First-principles data

We ran DFT (LDA) on CaSi2B2O8 in Pnma and found that its volume is 10.1 Å3/atom. In experiments on it, the volume is 10.45 Å³/atom (298 K, diffraction).
We ran r2SCAN+D4 on ferric selenite (Fe₂(SeO₃)₃) in P6₃/m and found that its volume is 13.9 Å3/atom. In the lab, it shows a volume of 14.04 Å³/atom (293 K, diffraction).
When Ru₃Sn₇ in Im3̄m is calculated with PBE+D3, the volume is 20.6 Å3/atom. Experimentally, Ru3Sn7 (Im-3m) has a volume of 20.46 Å³/atom (293 K, diffraction).
We ran r2SCAN+D4 on half-Heusler MnNiSb in F-43m and found that its volume is 16.9 Å3/atom. Experimentally, MnNiSb (F-43m) has a volume of 17.35 Å³/atom (diffraction).
We ran PBE+D3 on perovskite sodium magnesium fluoride in Pnma and found that its volume is 11.4 Å3/atom. As measured, it has a volume of 11.15 Å³/atom (50 K, diffraction).
We ran r2SCAN+rVV10 on B2 PdAl and found that its volume is 14.1 Å3/atom.
We ran B3LYP on BaFeSi₄O₁₀ in P4/ncc and found that its volume is 14.8 Å3/atom. Experiment gives it a volume of 14.19 Å³/atom (diffraction).
We ran BEEF-vdW on marcasite-type RuP2 in Pnnm and found that its volume is 14.8 Å3/atom. As measured, it has a volume of 14.42 Å³/atom (diffraction).
We ran rVV10 on SnP2S6 in R3 and found that its volume is 23.1 Å3/atom.
We ran LAK on hexagonal cerium sesquioxide and found that its volume is 16.3 Å3/atom. When Ce2O3 (P321) is measured, the volume is 15.80 Å³/atom (diffraction).
We ran r2SCAN0 on CrB-type PrNi and found that its volume is 22.2 Å3/atom. Measurements on it find a volume of 22.06 Å³/atom (diffraction).
We ran RPBE on CrB-type yttrium monosilicide and found that its volume is 22.2 Å3/atom.
When BaAg₂SnS₄ in I222 is calculated with r2SCAN+rVV10, the volume is 24.7 Å3/atom. In experiments on it, the volume is 24.78 Å³/atom (diffraction).
We ran r2SCAN+D4 on LiClO4 in Pnma and found that its volume is 11.6 Å3/atom. Experimentally, it has a volume of 11.91 Å³/atom (173 K, diffraction).
When BiCdO₂Cl in P2₁/m is calculated with DFT-PBE, the volume is 20.9 Å3/atom. In the lab, it shows a volume of 18.65 Å³/atom (293 K, diffraction).
We ran vdW-DF2 on CsTmZnTe₃ in Cmcm and found that its volume is 39.1 Å3/atom. When CsTmZnTe3 (Cmcm) is measured, the volume is 34.86 Å³/atom (153 K, diffraction).